Computed values

formula & symmetry & system & method & result & experiment \\
\hline
B3S6Sb & R3 & - & HSE06 & computed minimum direct band gap 3.28 eV & - \\
F4K2Pt & I4/mmm & no spin & r²SCAN & computed minimum direct band gap 3.13 eV & - \\
Tl2MgSiTe4 & I-42m & - & HSEsol & computed minimum direct band gap 0.90 eV; crystallographic density Dx 6.63 g cm⁻³; energy above the convex hull of competing phases -17 meV per atom & - \\
KS2Y & R-3m & - & HSEsol & computed minimum direct band gap 3.98 eV; crystallographic density Dx 3.17 g cm⁻³; energy above the convex hull of competing phases -198 meV per atom & - \\
LiBS2 & I-42d & - & r²SCAN+rVV10 & computed minimum direct band gap 2.72 eV & - \\
GaNa3O5Ti & Pna21 & - & r²SCANh & computed minimum direct band gap 4.87 eV; crystallographic density Dx 3.19 g cm⁻³; energy above the convex hull of competing phases 32 meV per atom & - \\
CuBS2 & Pna21 & - & r²SCAN & computed minimum direct band gap 2.58 eV & CuBS2 (I-42d): optical gap 3.61 eV (at an unstated temperature, by diffuse reflectance, on a powder) \\
BaCuLaTe3 & Cmcm & - & HSE06 & computed minimum direct band gap 1.64 eV & - \\
HHg2O5Re & P-1 & - & r²SCAN & computed minimum direct band gap 2.92 eV & - \\
BeTe2Zn & P-4m2 & - & HSE06 & computed minimum direct band gap 2.79 eV & - \\
CaPbSr & Pnma & - & HSE06 & computed minimum direct band gap 0.65 eV & - \\
melilite-type Ca2Ge2O7Zn & - & - & r²SCAN & computed minimum direct band gap 3.68 eV & - \\
LiLuS2 & R-3m & - & HSE06 & computed minimum direct band gap 4.25 eV & - \\
Hg3(AsO4)I & P21/m & - & HSE06+D3 & computed minimum direct band gap 2.86 eV; crystallographic density Dx 7.44 g cm⁻³; energy above the convex hull of competing phases 61 meV per atom & - \\
Cs2KAgF6 & I4/mmm & - & HSE06 & computed minimum direct band gap 1.97 eV & - \\
K2LiInAs2 & Ibam & - & HSEsol & computed minimum direct band gap 1.52 eV; crystallographic density Dx 3.67 g cm⁻³; energy above the convex hull of competing phases 18 meV per atom & - \\